Crystal, Symmetry, Case, measured, Functional, Calculated bandgap [eV]
Br1 Pb1 S2 Sb1, C2/m, "uniaxial ε_[100] = +2%, ε⊥ = 0", -, HSE06@PBE, 2.0
Mg3 Se4 Zn1, P3m1, in the Cd3ZnSe4 lattice, -, WC, 1.8
Cr3Hf2ZrN6, Amm2, -, -, WC, 0.0
Na3Cu3NAs, Pmmm, -, -, PBE, 0.0
I5 La3 Si1, P-1, -, -, HSE06@PBE, 0.8
Cd1 Mg4 Se5, R3m, -, -, PBEsol, 1.5
Ga1 In4 P5, Imm2, -, "Ga0.2In0.8P (alloy, F-43m): band gap = 1.54 eV (single crystal, 300 K, direct, absorption)", HSE06@PBE, 1.4
Si2 Ti1 V1, Pmmm, "+1.2% shear, axes [100] and [010]", -, PBEsol, 0.0
Nb1 O5 V1, Cm, "(010) biaxial strain, ε = -1.2%", -, PBEsol, 1.6
Ga1 O6 Sb1 Sr2, Fm-3m, "+2% biaxial strain parallel to (110), zero out-of-plane strain", "unstrained Ga1 O6 Sb1 Sr2 (B-site ordered tetragonal double perovskite, I4/m): band gap = 3.83 eV (powder, 300 K, diffuse reflectance)", HSE06@PBE, 2.3
O4 Ta1 Y1, P-4m2, -, O4 Ta1 Y1 (phase not stated): optical gap = 5.0 eV (luminescence excitation spectrum), PBE, 2.4
Ge3 N8 Si3, R3, uniaxial [0001] strain of -2.4%, -, PBEsol, 3.0